| Compound | Symmetry | System | Method | Remark | Formation enthalpy [eV atom⁻¹] | experiment |
|---|---|---|---|---|---|---|
| Li2PbCrO4 | I-42m | - | OFR2 | - | -1.8 | - |
| In<sub>2</sub>SnGeGa<sub>2</sub>S<sub>6</sub> | Amm2 | - | DFT (PBEsol) | - | -0.4 | - |
| La<sub>3</sub>Ru<sub>2</sub>Al<sub>3</sub> | C2/m | - | DFT (PBEsol) | - | -0.4 | - |
| MoSiO<sub>2</sub> | P3m1 | - | rev-vdW-DF2 | - | -1.4 | - |
| BaGaO<sub>3</sub> | Pm-3m | - | MACE-MPA-0 (machine-learned potential) | - | -2.1 | - |
| WTeO6 | P2/m | - | DFT (PBEsol) | - | -1.5 | - |
| RbKHgSb | P-6m2 | - | DFT (PBEsol) | - | -0.3 | - |
| Zr<sub>4</sub>V<sub>4</sub>SiGe<sub>3</sub> | Pm | - | PET-OMAD-S (machine-learned potential) | - | -0.7 | - |
| Ca3CePd4 | P4/mmm, #123 | - | SOGGA | - | -0.5 | - |
| Cu2CoHfSe4 | I-42m | - | PET-OMat-S (machine-learned potential) | - | -0.4 | - |
| BaSrY2O5 | P-1 | P-1 order with 100% unlike pairs | r2SCAN meta-GGA | - | -3.4 | - |
| Ag<sub>5</sub>Si | Amm2 | - | DFT (PBEsol) | - | 0.1 | - |
| ScAg<sub>2</sub>O<sub>4</sub> | I4<sub>1</sub>/a | - | MACE-MPA-0 (machine-learned potential) | - | -1.4 | - |
| BaAs<sub>3</sub> | P2<sub>1</sub>/c | - | HSE06 hybrid DFT | doubtful: it includes the strain energy of another functional's geometry | -0.7 | - |
| Ga<sub>8</sub>As<sub>7</sub>Sb | I-42m | - | SOGGA | - | -0.2 | - |
| HgCoS<sub>2</sub> | R-3m | - | DFT (PBEsol) | - | -0.3 | - |
| RbAuCl4 | P21/c | - | optB88-vdW | - | -1.2 | RbAuCl4 (C2/c): formation enthalpy = -614 kJ/mol (isoperibol solution calorimetry) |
| WRu<sub>2</sub>Co | R-3m | - | PET-OMat-S (machine-learned potential) | - | 0.2 | - |
| SrPd3Cu2 | P6/mmm | - | DFT (PBEsol) | - | -0.3 | - |
| CuAuBiSn<sub>2</sub> | P3m1 | - | DFT-LDA | - | 0.0 | - |
| HfZrO4 | I41/amd | - | MACE-MPA-0+D3(BJ) (machine-learned potential) | - | -3.6 | - |
| Cr4Sn | I4/m | - | DFT-LDA | doubtful: it includes the strain energy of another functional's geometry | 0.2 | - |
| Al<sub>4</sub>NP<sub>2</sub>As | Pm | - | GAM | - | 0.1 | - |
| CaZn<sub>2</sub>Si<sub>2</sub> | I4/mmm | - | DFT (PBEsol) | - | -0.3 | - |